DFT results

Q: What does PBEsol give for wurtzite ZnS (P63mc) (at 8 GPa)?
A: The volume is 17.7 Å³/atom.
Experimentally, ZnS (P63mc) at ambient pressure has a volume of 19.81 Å³/atom (diffraction).

Task: estimate the PBEsol result for W2Si3 (I4/mmm).
Answer: volume 13.6 Å³/atom

Task: estimate the PBEsol result for NaCl-type SnAs.
Answer: volume 23.4 Å³/atom

Q: What does r2SCAN give for body-centered cubic Li (started as bcc)?
A: The volume is 21.0 Å³/atom.
In the lab, it shows a volume of 21.61 Å³/atom (293 K, diffraction).

Task: estimate the PBEsol result for HfZrCN (P4/mmm).
Answer: volume 12.0 Å³/atom

Q: What does r2SCAN give for Hf2MoNbN4 (I-4m2)?
A: The volume is 11.0 Å³/atom.

Task: estimate the PET-MAD-S 1.6+D3(BJ) (machine-learned potential) result for zinc-blende AlAs (+1% biaxial strain in the (111) plane).
Answer: volume 22.9 Å³/atom
Experiment gives unstrained AlAs (F-43m) a volume of 22.67 Å³/atom (diffraction).

Q: What does PBEsol give for RuAl2 (I4/mmm)?
A: The volume is 13.7 Å³/atom.

Q: What does PET-OMAD-S (machine-learned potential) give for VWSi4 (P4/mmm)?
A: The volume is 13.0 Å³/atom.

Task: estimate the PBEsol result for hcp Cd (P63/mmc) (at 4 GPa).
Answer: volume 19.7 Å³/atom
In the lab, Cd (P63/mmc) at ambient pressure shows a volume of 21.59 Å³/atom (diffraction).

Task: estimate the LDA result for NaAg2 (Fd-3m).
Answer: volume 19.2 Å³/atom
Experiment gives it a volume of 20.72 Å³/atom (diffraction).

Q: What does SevenNet-0+D3(BJ) (machine-learned potential) give for MgO (Fm-3m) (-3.6% biaxial strain in the (111) plane)?
A: The volume is 8.8 Å³/atom.
In the lab, unstrained MgO (Fm-3m) shows a volume of 9.34 Å³/atom (diffraction).